Calculated properties

Within r2SCAN meta-GGA, hexagonal FeGe (P6/mmm) is found to have a magnetic moment of 1.13 μB per atom. In the lab, FeGe (P213) shows a net moment of 0.5 μB/atom (on a bulk sample).
Within HSE06 hybrid DFT, FeAuGa2 (Pmma) is found to have a magnetic moment of 0.57 μB per atom.